Crystal, Symmetry, System, Functional, Remark, Enthalpy of formation [eV/atom], measured
wurtzite-stannite Cu2ZnSnS4, -, -, r2SCAN meta-GGA, -, -0.58, "Cu2ZnSnS4 (I-4): formation enthalpy -468 kJ/mol (at 298 K, by reaction calorimetry from simple sulphides)"
In2Sb4O8BrCl, "I4/mmm, tetragonal", -, AM05, -, -1.40, -
Fe2PtCo3Ir2, "Pmmm, orthorhombic", -, MACE-MPA-0 (machine-learned potential), -, -0.01, -
WP4, "C2/c, monoclinic", -, r2SCAN meta-GGA, -, -0.30, -
SrCaPtCuAl4, "P1, triclinic", -, r²SCAN+SOC, doubtful: it includes the strain energy of another functional's geometry, -0.61, -
MgCrF6, "R-3, rhombohedral", -, DFT (PBEsol), -, -2.87, -
BaMg2LaFe, "Imma, orthorhombic", Imma site ordering, r2SCAN meta-GGA, -, 0.24, -
In7NSb6, "R3m, rhombohedral", -, DFT (PBEsol), -, 0.10, -
Ru2Te3, R-3, -, optB86b-vdW, doubtful: it includes the strain energy of another functional's geometry, -0.07, -
KO3Br, "P21/m, monoclinic", -, SevenNet-0 (machine-learned potential), -, -0.71, KO3Br (R3m): formation enthalpy -360.2 kJ/mol (298 K)
NbW2S3Te3, "Cm, monoclinic", -, mBEEF, doubtful: it includes the strain energy of another functional's geometry, -0.51, -
SbAsSe, P4/nmm, -, HSE06 hybrid DFT, doubtful: it includes the strain energy of another functional's geometry, 0.12, -
Mg4Pt2PdIn, "R-3m, rhombohedral", -, PET-OMat-S (machine-learned potential), -, -0.63, -
Ni4Cu5Al3, "P3m1, trigonal", -, r2SCAN meta-GGA, -, -0.28, -
MgSn4Se5, "I4/m, tetragonal", -, HSE06 hybrid DFT, -, -0.57, -
Hf4Ta4MnFe7, "P-43m, cubic", -, r2SCAN meta-GGA, -, -0.09, -
AmCl3, P63/m, -, MS-PBEl, -, -1.91, formation enthalpy -977.8 kJ/mol (298.15 K)
Hf6CoSe2, P-62m, -, MACE-MPA-0 (machine-learned potential), -, -0.60, -
Hf2RePt, "P4/mmm, tetragonal", -, DFT (PBEsol), -, -0.74, -
NaBaHgSb, "F-43m, cubic", -, DFT-LDA, -, -0.68, -
Sc3GaN4, "P-6m2, hexagonal", -, DFT-LDA, -, -1.78, -
LaIrGaSi, "Cmcm, orthorhombic", -, rev-vdW-DF2, -, -0.82, -
Be2GeSiSb4, I-4, -, SCAN, doubtful: it includes the strain energy of another functional's geometry, 0.06, -
CaAg6Sb2, P4/mmm, -, WC, -, -0.17, -
CuZnS2, "P3m1, trigonal", -, SevenNet-l3i5 (machine-learned potential), -, -0.44, -
CuSnS3, "R-3, rhombohedral", -, PET-OMat-S (machine-learned potential), doubtful: it includes the strain energy of another functional's geometry, -0.18, -
HfH2S2, "C2/m, monoclinic", -, rev-vdW-DF2, -, -1.02, -
NaIn2LaP2, "P-3m1, trigonal", -, vdW-DF2, -, -0.33, -
LaHAt2, "R3m, rhombohedral", -, rev-vdW-DF2, -, -1.33, -
Cr3S4, "R-3, rhombohedral", -, BEEF-vdW, doubtful: it includes the strain energy of another functional's geometry, -0.66, "Cr3S4 (brezinaite, C2/m): formation enthalpy -599.2 kJ/mol (298.15 K)"
Zr2C3, "Cmcm, orthorhombic", -, DFT-LDA, doubtful: it includes the strain energy of another functional's geometry, -0.09, -
PtTeSe, "Pmn21, orthorhombic", -, DFT (PBEsol), -, -0.24, -